DFT results

Ba2SnTiO6 (#25) / rigid-ion Morse (force field) (remark: doubtful; without LO-TO splitting) / highest phonon wavenumber at q = 0 (without LO–TO splitting): 689 1/cm
rhombohedral GeSe / PW91 / V/N: 23 Å3/atom; vs expt.: GeSe (Pnma): volume 22.91 Å³/atom (diffraction)
CsNiCl3 (#166) / PBEsol / V/N: 25 Å3/atom; vs expt.: CsNiCl3 (P63/mmc): volume 25.93 Å³/atom (100 K, diffraction)
AlN / HSEsol / calculated band gap Eg: 5.4 eV; vs expt.: band gap 6.2 eV (2H, direct)
spinel MnFe2O4 / LAK / magnetic moment per atom: 0.7 μB per atom; vs expt.: saturation moment per atom 0.714 μB (spinel)
tetra-auricupride (AuCu), -1% biaxial strain in the (001) plane / LDA / near-Fermi-level density of states (DOS, window half-width ≈ 0.2 eV): 0.242 states/eV per atom / average in-plane stress (σxx + σyy)/2 (tensile > 0): -1.949 GPa
Ru7Pt (#229), on the lattice of Ru7Co / PBEsol / mean nearest-neighbour (NN) spacing: 2.588 Å / average Pt-site bond length (8 nearest neighbors): 2.588 Å
layered LiCoO2 (#166), +0.5% uniaxial strain along [0001] / PET-OMAD-S (machine-learned potential) / V/N: 8 Å3/atom; vs expt.: unstrained LiCoO2 (R-3m): volume 8.04 Å³/atom (298 K, diffraction)
antiperovskite ZnCNi3, +1% biaxial strain in the (001) plane / PBEsol / V/N: 10 Å3/atom
Zr3N4 (Fd-3m) / PBE / V/N: 14 Å3/atom; vs expt.: Zr3N4 (I-43d): volume 10.94 Å³/atom (diffraction)
TiSiO4 (#65) / PET-MAD-S 1.6 (machine-learned potential) / V/N: 9 Å3/atom
PdNi3 (#47) / PET-OMat-S (machine-learned potential) / E_form: 0.0 eV/atom
WNb (Pm-3m), at 16 GPa / r²SCAN / V/N: 16 Å3/atom
Pb3PtS8 (R-3m) / PBE (remark: without LO-TO splitting) / highest phonon wavenumber at q = 0 (without LO–TO splitting): 322 1/cm
GaSb / PBE / calculated band gap Eg: 0.3 eV; vs expt.: band gap 0.68 eV (300 K)
Pt3Cd3Al2 (#25) / PBEsol / calculated band gap Eg: 0.0 eV
Ti3Pt2NiGe3 (I-4m2) / PBE / mh* (harmonic average over directions): 0.741 m_e
MgCuO2 (Amm2) / r2SCAN+rVV10 (remark: doubtful: it includes the strain energy of another functional's geometry) / E_form: -1.8 eV/atom
MgPb4S3Se2 (#8), +4.5% shear strain between [001] and [010] / PBE / CBM effective mass: 0.22 m_e
TaNbO4 (#65) / PET-OMat-S (machine-learned potential) / wavenumber of the lowest-lying optical phonon at the Brillouin zone centre (negative if imaginary): 93.48 1/cm
B6N5P (#155) / GFN1-xTB (tight binding) / CBM effective mass: 1.45 m_e
AuScCl4 (C2/m) / RPBE / calculated band gap Eg: 1.1 eV
CrFe3 (#123) / PET-OMat-S (machine-learned potential) / E_form: 0.1 eV/atom
Ga2AlP3 (#119) / PBEsol / V/N: 20 Å3/atom
Sn3GeSe8 (#10) / HSE06@PBE (remark: doubtful) / calculated minimum direct energy gap: 0.921 eV
8H-ZnS / PBEsol / V/N: 19 Å3/atom; vs expt.: volume 19.71 Å³/atom (8-layer polytype, diffraction)
GeSi3O8 (C2/m), -0.8% biaxial strain in the (001) plane / rigid-ion Morse (force field) (remark: without LO-TO splitting) / highest phonon wavenumber at q = 0 (without LO–TO splitting): 1033 1/cm
HfZr2S6, sheet, +3% uniaxial strain in its plane, at right angles to a shortest lattice vector, other dimensions held / HSE06@PBE / calculated minimum direct energy gap: 2.311 eV
Fe2Co3Pt3 (#99) / EAM (force field) / Voigt–Reuss–Hill shear modulus: 53.92 GPa / isotropic Young's modulus in the Voigt–Reuss–Hill (VRH) scheme: 148.1 GPa / C11: 288.9 GPa / C12: 167.7 GPa / C13: 185.7 GPa / C33: 184.8 GPa
Ge3Si (#166), +0.5% biaxial strain in the (0001) plane / GFN1-xTB (tight binding) / E_strain: 0.513 meV per atom / average in-plane stress (σxx + σyy)/2 (tensile > 0): 0.707 GPa
Pb6SSe5 (P2/m) / PBE0 / calculated band gap Eg: 1.5 eV
InAgO (#216) / PBE / V/N: 17 Å3/atom